DFT results

Task: estimate the PBE+D3(BJ) result for ordered SnS$_{0.5}$Se$_{1.5}$ (P3m1, No. 156) ((0001) plane strained biaxially by +2%, remaining dimensions unchanged).
Answer: mean distance to the nearest neighbour 2.710 Å, shortest distance from Sn to its first shell of neighbours 2.652 Å and longest distance from Sn to its first shell of neighbours 2.744 Å

Q: What does GFN1-xTB (tight binding) give for Ge2Si (I-4m2) (-1% biaxial strain in the (001) plane)?
A: The energy relative to the unstrained cell is 1.684 meV/atom and the mean in-plane stress, positive in tension is -1.158 GPa.

Task: estimate the DFT (PBE) result for ordered Hg$_{0.75}$Cd$_{0.25}$ (P6$_3$/mmc, No. 194) (remark: doubtful).
Answer: volume 26.7 Å³ per atom

Q: What does DFT (PBEsol) give for InBPSb (Pmm2, No. 25)?
A: The volume is 21.1 Å³ per atom.

Task: estimate the DFT (PBEsol) result for HfTiZr2O8 (I-42m) (+1% biaxial strain in the (100) plane).
Answer: lattice constant c 10.44 Å, density 6.767 g/cm³, mean distance to the nearest neighbour 1.979 Å, shortest distance from Ti to its first shell of neighbours 1.855 Å, longest distance from Ti to its first shell of neighbours 1.855 Å and strain normal to the (100) plane -0.634 %

Q: What does r2SCAN+rVV10 give for Ge4SSe3 (Pm) (-1% uniaxial strain along [100])?
A: The energy relative to the unstrained cell is 0.244 meV/atom and the uniaxial stress, positive in tension is -0.232 GPa.

Task: estimate the HSE06@PBE result for spinel ZnIn2O4 (Fd-3m).
Answer: calculated smallest direct gap 2.904 eV

Q: What does SCAN give for BiO2 (Fm-3m)?
A: The density of states at the Fermi level is 0.697 states/eV per atom and the mean Fermi velocity is 2.820 10⁵ m/s.

Task: estimate the revTPSS result for ZnMg$_2$O$_3$ (P$\bar{3}$m1, No. 164) ((0001) plane strained biaxially by +3%, remaining dimensions unchanged).
Answer: energy relative to the unstrained cell 17.68 meV/atom and mean in-plane stress, positive in tension 10.87 GPa

Task: estimate the PBE0 result for Ba2ZrTiO6 (P4/mmm).
Answer: calculated band gap 3.93 eV
In the lab, Ba2ZrTiO6 (alloy, Pm-3m) shows a band gap of 3.3 eV (diffuse reflectance).

Task: estimate the MACE-MPA-0 (machine-learned potential) result for Ga7AlP3As5 (Cm).
Answer: volume 22.5 Å³ per atom

Task: estimate the DFT (PBEsol) result for niobium monophosphide (NbP) (I4$_1$md, No. 109) (at a pressure of 7.5 GPa).
Answer: volume 15.0 Å³ per atom

Task: estimate the r2SCAN meta-GGA result for Ti2CoSi (F-43m).
Answer: calculated band gap 0.33 eV

Q: What does DFT (PBEsol) give for Sr$_3$SbCl$_3$ (Pm$\bar{3}$m, No. 221)?
A: The hole mass (harmonic mean over directions) is 0.327 m_e, the shear modulus (Hill average) is 18.99 GPa, the Young's modulus (Hill average) is 47.09 GPa, the elastic constant C11 is 74.78 GPa and the elastic constant C12 is 7.80 GPa.

Task: estimate the DFT (PBEsol) result for AlGaBP$_3$ (C222$_1$, No. 20) ([010]–[001] shear strain: +3%).
Answer: calculated band gap 1.04 eV

Task: estimate the DFT (PBEsol) result for WAl$_4$C$_5$ (R$\bar{3}$m, No. 166) (fixed Zr$_4$WC$_5$ cell).
Answer: density of states within about 0.2 eV of the Fermi level 0.494 states/eV per atom

Task: estimate the DFT (PBEsol) result for Sn$_2$CuAgNi$_4$ (P4/mmm, No. 123) (remark: without LO-TO splitting).
Answer: highest zone-center phonon 246 cm⁻¹

Q: What does r2SCAN meta-GGA give for Nb$_5$HfN$_6$ (C2/m, No. 12) (-1.2% uniaxial strain parallel to [100])?
A: The lattice constant a is 15.92 Å, the lattice constant b is 3.108 Å, the lattice constant c is 5.587 Å, the density is 9.261 g/cm³, the mean distance to the nearest neighbour is 2.180 Å and the shortest distance from N to its first shell of neighbours is 2.152 Å.

Q: What does DFT (PBEsol) give for WSiC2 (I-42d) (-2% biaxial strain in the (001) plane)?
A: The lattice constant a is 4.531 Å, the lattice constant c is 8.890 Å, the density is 8.586 g/cm³, the mean distance to the nearest neighbour is 1.916 Å, the shortest distance from Si to its first shell of neighbours is 1.880 Å and the longest distance from Si to its first shell of neighbours is 1.880 Å.

Q: What does HSE06@PBE give for Ca$_6$PSbCl$_6$ (P4/mmm, No. 123)?
A: The calculated band gap is 2.82 eV.

Q: What does PET-OMAD-S (machine-learned potential) give for TaKS$_3$ (R3m, No. 160) (remark: doubtful)?
A: The formation energy is -1.05 eV per atom.

Task: estimate the DFT (PBEsol) result for NiFe$_5$ (C2/m, No. 12).
Answer: density of states within about 0.2 eV of the Fermi level 1.072 states/eV per atom, spin polarisation near the Fermi level -32.78 % and largest spin moment on one atom 2.477 μB

Q: What does PW91 give for Pt$_3$Fe (P4/mmm, No. 123) (at a pressure of 4.5 GPa)?
A: The density of states within about 0.4 eV of the Fermi level is 0.983 states/eV per atom and the largest spin moment on one atom is 3.131 μB.
Measurements on Pt3Fe (phase not stated) at ambient pressure find an ordered moment of 3.3 μB (for Fe).

Q: What does SevenNet-l3i5 (machine-learned potential) give for cerium hexaboride (CeB$_6$) (Pm$\bar{3}$m, No. 221) (+1% uniaxial strain parallel to [111]) (remark: without LO-TO splitting)?
A: The highest zone-center phonon is 1359 cm⁻¹.
In the lab, unstrained CeB6 (Pm-3m) shows a highest zone-centre phonon of 1271 cm⁻¹ (single crystal, 300 K, Raman scattering).

Task: estimate the SCAN result for ReZrS$_3$Te (P3m1, No. 156).
Answer: calculated band gap 0.00 eV

Q: What does PET-OMat-S (machine-learned potential) give for ordered Ge$_{0.125}$Si$_{0.875}$ (R3m, No. 160) (+1.5% uniaxial strain parallel to [0001])?
A: The volume is 21.0 Å³ per atom.

Task: estimate the SevenNet-l3i5 (machine-learned potential) result for Al$_2$ScGaO$_6$ (Imm2, No. 44).
Answer: volume 9.6 Å³ per atom

Q: What does PW91 give for Cd$_3$HgS$_3$Se (P3m1, No. 156)?
A: The calculated smallest direct gap is 0.292 eV.

Task: estimate the r2SCAN meta-GGA result for ScLaB$_2$O$_6$ (R$\bar{3}$, No. 148) (remark: doubtful).
Answer: electron effective mass 5.16 electron masses

Task: estimate the rigid-ion Morse (force field) result for ZrGe$_2$SiO$_8$ (Cmm2, No. 35).
Answer: bulk modulus 283 GPa

Q: What does DFT (PBE) give for PdCo (P$\bar{3}$m1, No. 164)?
A: The volume is 13.3 Å³ per atom.

Task: estimate the SevenNet-0+D3(BJ) (machine-learned potential) result for Al$_2$AsBi (P$\bar{4}$m2, No. 115).
Answer: shear modulus (Hill average) 17.16 GPa, Young's modulus (Hill average) 46.90 GPa, elastic constant C11 84.39 GPa, elastic constant C12 42.24 GPa, elastic constant C13 50.42 GPa and elastic constant C33 71.44 GPa